Calculations on tetragonal Cs2SnBr2Cl4 in #139 with r2SCAN+rVV10 yield a magnetic moment per atom of 0.00 μB per atom.
Calculations on rhombohedral Ba3YB3N6 in #166 with PBE yield a density of 4.38 g/cm3, an energy above the lowest-energy combination of other phases of 205 meV/atom and an E_coh of 5.60 eV/atom.
With r2SCAN+rVV10, we obtain for monoclinic PtTeSe in #12 an E_exfol of 24.0 meV/Å².
Calculations on hexagonal Ca5Bi3 in #193 with r2SCAN yield an enthalpy of formation of -1.03 eV/atom.
Calculations on tetragonal Mg2Pt2SnSi in #122 with r2SCAN yield a magnetic moment per atom of 0.00 μB per atom.
With r2SCAN+rVV10, we obtain for tetragonal YThBi4 in #99 a density of 10.33 g/cm3, an energy above the lowest-energy combination of other phases of 80 meV/atom, an E_coh of 4.13 eV/atom and a DOS at the Fermi level of 0.56 per eV per atom.
Calculations on InAs deformed to +1.2% strain with VASP (HSE06, coarse mesh) yield a radiative recombination rate constant B of 0.410 10⁻¹⁰ cm³/s, a direct hole Auger coefficient Cp (log10) of -27.49 cm⁶/s and a lowest X- or L-valley energy relative to the Γ conduction-band minimum of 1.19 eV.
With r2SCAN+rVV10, we obtain for tetragonal YAuTe2 in #113 a computed bandgap energy of 0.45 eV.
Calculations on the (111) surface of CsCl-type LuPd in Pm-3m with PBE yield a surface formation energy of 1.25 J/m².
Calculations on tetragonal Rb3W2Co4As6 in #139 (NSP calculation) with r2SCAN yield a mean atomic volume of 21.3 Å^3/atom.
Calculations on the (10-14) surface of hR24-WB3 in R-3m with r2SCAN yield a surface formation energy of 3.41 J/m².
Calculations on TiO2 in P4/nmm with r2SCAN+D4 yield a magnetic moment per atom of 0.00 μB per atom.
Calculations on tetragonal Ca2Pd8As in #123 (compare: mixture) with PBEsol yield a GGA-PBEsol atomic volume of 16.45 Å^3/atom and a PBEsol formation energy of -0.514 eV/atom.
Calculations on orthorhombic LuIrB4 in #65 with r2SCAN yield an enthalpy of formation of -0.65 eV/atom.
With PBE, we obtain for cubic La2ScIn in #225 a density of 5.91 g/cm3, an E_coh of 3.90 eV/atom and a DOS at the Fermi level of 1.65 per eV per atom.
With HSE06, we obtain for AgRhO2 in P63/mmc a computed minimum direct energy gap of 2.47 eV.
As measured, NbRh3 (Pm-3m) has a volume of 14.34 Å³/atom (diffraction). With PBE, we obtain for tetragonal NbRh3 in #139 a mean atomic volume of 14.8 Å^3/atom.
In the lab, Ba2InSbSe5 (orthorhombic) shows a density of 5.65 g/cm³ (153 K, calculated from X-ray cell). With r2SCAN+rVV10, we obtain for orthorhombic Ba2InSbSe5 in #36 a density of 5.59 g/cm3, an energy above the lowest-energy combination of other phases of -11 meV/atom and an E_coh of 4.00 eV/atom.
Calculations on 19 nm of Si with 6×10²⁰ cm⁻³ P on 1×10¹⁸ cm⁻³ B, after 0.01 s at 1250 °C with our DFT code (PBEsol) yield a sheet rho of 198 Ω/sq and an active dopant concentration at the surface of 40.5 10¹⁹ cm⁻³.
With r2SCAN+rVV10, we obtain for cubic La3InB(110) in #221 a surface formation energy of 0.93 J/m².
With r2SCAN, we obtain for rock salt hafnium mononitride in #225 a magnetic moment per atom of 0.00 μB per atom.
As measured, OsSi (Pm-3m) has a density of 13.98 g/cm³ (CsCl type). Calculations on OsSi in Pm-3m with PBE yield a density of 14.00 g/cm3, an energy above the lowest-energy combination of other phases of 34 meV/atom, an E_coh of 6.81 eV/atom and a DOS at the Fermi level of 0.15 per eV per atom.
Calculations on La3AsS3 in R3c with derived from a search for surface states (r2SCAN+rVV10) yield a surface-to-bulk band gap ratio (semilocal DFT) of 100 %.
Calculations on tetragonal Zn6S5 in #119 with r2SCAN yield an ε_elec from r2SCAN of 5.61.